Formula, Symmetry, Theory, Result, observed
ScGa₂CrSe₆, Pmn2₁, r²SCAN+rVV10, volume 24.5 A^3/atom, -
NiPd₂O₃, Cccm, r²SCAN+U, density 7.39 g/cm3; energy relative to competing phases 52 meV per atom, -
AgTiNbO₅, P2₁/c, r2SCAN, energy relative to competing phases 12 meV per atom; cohesion energy 6.07 eV per atom, -
Zr₄RuSi₄, C2/m, r2SCAN, ΔE_f -0.97 eV per atom, -
NbV₂In, Fm3̄m, PBEsol, ΔE_f 0.06 eV per atom, -
K₃As, P6₃/mmc, HSE06, computed smallest direct gap 0.79 eV, -
GeN, R-3m, r2SCAN, computed energy band gap 0.92 eV, -
CdO, P6₃/mmc, r2SCAN, volume 15.3 A^3/atom, CdO (Fm-3m): volume 12.95 Å³/atom (diffraction)